Computed values

L21 Co₂VAl
functional: r²SCAN
largest local moment: 1.12 μ_B
saturation magnetisation μ_0M_s: 0.50 T
spin polarization ratio at the Fermi energy (absolute value): 100 %
min(E_non-FM) − E_FM: 98 meV per magnetic atom
observed: ordered moment = 0.92 μB (for Co), saturation moment per atom = 0.412 μB (L2_1/B2, partial B2 disorder)

Mg₂VCl₆ [C2/m]
functional: derived from the RPA on the spins' coupling (on r2SCAN+U's orbitals)
RPA energy of the ferromagnetic state relative to the most stable antiparallel order: 12 meV per magnetic atom

SnVO₄ [I4₁md]
functional: r2SCAN+U
modulus of elasticity in shear: 103 GPa
tensile modulus: 266 GPa

CoGeO3 [C2/c], (110) surface
functional: r²SCAN
ionization potential: 5.6 eV